WC-type TaN | PBEsol | compression modulus 365 GPa; vs expt.: bulk modulus 369 GPa (powder, synchrotron XRD in a diamond anvil cell to 41 GPa)
TaSe4 (space group P4/mcc) | PBEsol | compression modulus 55 GPa
Al₃In (space group Pm3̄m, No. 221) | r2SCAN | compression modulus 71 GPa
Hf3Sn3N8 (space group R3) | PET-OMat-S (machine-learned potential) | compression modulus 126 GPa
SnSi₃ (space group P4̄m2, No. 115) | LDA | compression modulus 78 GPa
Ga₅P₄As (space group R3m, No. 160) | PBEsol | compression modulus 82 GPa
Co₂NiCu (space group I4/mmm, No. 139) | EAM (force field) | compression modulus 168 GPa
Zn₄SSe₂Te (space group P3m1, No. 156) | PET-MAD-S 1.6 (machine-learned potential) | compression modulus 59 GPa
Ta3NbCN3 (space group Cm) | PET-OMAD-S (machine-learned potential) | compression modulus 244 GPa
PtAu (space group R3̄m, No. 166) | PBE | compression modulus 189 GPa
InGaO₃ (space group P6₃/mmc, No. 194) | PBE | compression modulus 167 GPa
Sn₃Ge₄SeTe₆ (space group Cm, No. 8) | PET-MAD-S 1.6 (machine-learned potential) | compression modulus 28 GPa